Calculated properties

monoclinic PtCrS₄ (P2/m) | rev-vdW-DF2 | total magnetic moment per atom 0.40 μ_B/atom
tetragonal Sn₂FeNiSm (I4̄m2) | PBEsol | total magnetic moment per atom 1.60 μ_B/atom
tetragonal Ni₇Pt₅Fe₄ (P4̄m2), +3% [100]/[001] shear strain | PBEsol | total magnetic moment per atom 1.17 μ_B/atom
VSnS4 (P3m1), -0.75% biaxial strain in the (0001) plane | PBEsol | total magnetic moment per atom 0.17 μ_B/atom
Ni₂SiO₄ spinel, FM ordering | LDA (VWN) | total magnetic moment per atom 0.57 μ_B/atom
orthorhombic RuTiBa₂O₆ (Pmm2) | HSE06 | total magnetic moment per atom 0.20 μ_B/atom
tetragonal AlFeLa₂O₆ (P4/mmm) | LAK | total magnetic moment per atom 0.24 μ_B/atom
tetragonal CoCu₃ (P4/mmm) | PBEsol | total magnetic moment per atom 0.34 μ_B/atom
Co4InGe (P-6m2) | PBE | total magnetic moment per atom 0.64 μ_B/atom
tetragonal InAuMnZr (P4mm) | PW91 | total magnetic moment per atom 0.74 μ_B/atom
orthorhombic VBaRbO₃ (Cmce) | r2SCAN | total magnetic moment per atom 0.00 μ_B/atom
L10 FeNi, at 3 gigapascals | WC | total magnetic moment per atom 1.54 μ_B/atom; vs experiment: Fe0.5Ni0.5 (alloy, Fm-3m) at ambient pressure: saturation moment per atom 1.56 μB (single crystal, 300 K, disordered, volume magnetization)
orthorhombic VHfO₄ (Pmn2₁) | PBE+U | total magnetic moment per atom 0.17 μ_B/atom
tetragonal Ni₆PtFe (P4/mmm), +1.5% uniaxial deformation along [001], cell otherwise fixed | PBE | total magnetic moment per atom 0.86 μ_B/atom
orthorhombic NiNaKF₄ (Fmm2), -1.5% biaxial strain in (001), no Poisson relaxation | r2SCAN | total magnetic moment per atom 0.00 μ_B/atom
orthorhombic MnYKO₄ (Pbcm) | PBE+U | total magnetic moment per atom 0.43 μ_B/atom
InMnO3 (P63/mmc), spins ferromagnetic | PBEsol | total magnetic moment per atom 0.75 μ_B/atom
orthorhombic VWSi₂ (Pmc2₁), at the lattice parameters of WTiSi₂ | PBEsol | total magnetic moment per atom 0.16 μ_B/atom
L12 PtFe₃ | PBE | total magnetic moment per atom 2.13 μ_B/atom; vs experiment: saturation moment per atom 2.15 μB
rutile CoF₂ | HSE06 | total magnetic moment per atom 0.00 μ_B/atom
Ni3Cu3InSn (Pmm2) | PBEsol | total magnetic moment per atom 0.03 μ_B/atom
cubic AlMo₄Se₈ (F4̄3m) | PBEsol | total magnetic moment per atom 0.06 μ_B/atom
monoclinic Al₆Cu₃Mn₂Re (C2/m), [001] axis strained uniaxially by +4.5% | PBE | total magnetic moment per atom 0.46 μ_B/atom
tetragonal NiPd₂Co (P4/mmm) | LDA | total magnetic moment per atom 0.82 μ_B/atom